First-principles data

In3MgBa (I-4m2); LDA (VWN); density of states within about 0.2 eV of the Fermi energy 0.341 states/eV per atom
Cu4PtCo3 (P2/m); OFR2 (remark: doubtful: it includes the strain energy of another functional's geometry); formation energy from the elements 0.09 eV per atom
CsCoBr3 (P63/mmc); r2SCAN meta-GGA; highest spin moment of any atom 2.585 μB
Bi2Se2Te (R3m); GW (G0W0@PBE); calculated energy gap 0.70 eV; vs experimental value: Bi2Se2Te (alloy, R-3m): band gap 0.25 eV (ARPES at 10-80 K)
SbGa3Se6 (P21/m); r2SCAN+D3(BJ); hole conductivity effective mass (directional harmonic mean) 0.650 m_e
AuCs5O2Te (P4/mmm), +1.5% [001] uniaxial strain, lateral dimensions fixed; SCAN+rVV10; onset energy of strong light absorption (abs. coeff. 10/μm) 2.639 eV; 589 nm reflectivity 13.24 %; index of refraction at 589 nm 2.144; imaginary refractive index (589 nm) 0.014; index of refraction at 193 nm 1.396; imaginary refractive index (193 nm) 0.976
Co2ScO6 (P-31m); DFT (PBEsol); formation energy from the elements -1.65 eV per atom
PdTe (Fm-3m); MS2; formation energy from the elements -0.33 eV per atom; vs experimental value: PdTe (P63/mmc): formation enthalpy -9 kcal/mol (298 K)
Ti3NbCu2 (P4/mmm), +2.4% biaxial strain in the (100) plane, other dimensions held; DFT (PBEsol) (remark: doubtful); strain energy per atom 13.12 meV/atom
Zn2Cd2Se3Te (C2), -0.5% biaxial strain parallel to (001); B1WC; calculated direct band gap 1.605 eV
SO2 (I41/amd); HSE06+D3(BJ) (remark: doubtful: it includes the strain energy of another functional's geometry); total-energy difference E − E_Aea2 1352 meV/atom
LaRh2O6 (P-31m); HSE06 hybrid DFT; highest spin moment of any atom 0.787 μB
Ni4CuCo3 (Cm); r2SCAN meta-GGA; lattice parameter a 16.23 Å; b 2.448 Å; c lattice constant 4.345 Å; mass density 9.194 g/cm³; mean nearest-neighbor separation 2.430 Å; cell angle beta (conventional cell) 96.16 °
Ta6CoC3S6 (C2/m); DFT-LDA; magnetization M 0.05 μ_B/atom
GaAlTe2 (Cm); DD-r2SCANH; calculated energy gap 1.66 eV
Sn2InSb3 (Cm); DFT (PBEsol); mass density 5.820 g/cm³; mean nearest-neighbor separation 2.856 Å; lattice parameter a 9.283 Å; b 13.47 Å; c lattice constant 7.495 Å; cell angle beta (conventional cell) 119.1 °
ScYCs2Te4 (P-3m1); rSCAN (remark: doubtful: it includes the strain energy of another functional's geometry); formation energy from the elements -1.54 eV per atom
CdI2-type HfS2; r2SCAN+D3(BJ); formation energy from the elements -1.90 eV per atom
HgB2GeO6 (R-3); DFT-LDA (remark: doubtful: it includes the strain energy of another functional's geometry); formation energy from the elements -2.05 eV per atom
Bi2CaS4 (R-3m); LDA (VWN); hole conductivity effective mass (directional harmonic mean) 0.910 m_e
ScZr4TiPb4 (P4/m); r2SCAN+SOC; mean atomic volume 23.4 Å³ per atom
In2NiCu3Au2 (Amm2); r2SCAN+rVV10; density of states within about 0.2 eV of the Fermi energy 0.349 states/eV per atom
HgTeSe2 (C2/m); rev-vdW-DF2 (remark: doubtful); lattice parameter a 7.736 Å; mean nearest-neighbor separation 2.650 Å
ZnHgCd2Te4 (Cm), +4.5% shear, axes [001] and [010]; r2SCAN meta-GGA; hole conductivity effective mass (directional harmonic mean) 0.164 m_e; strain energy per atom 3.821 meV/atom; shear stress component 0.810 GPa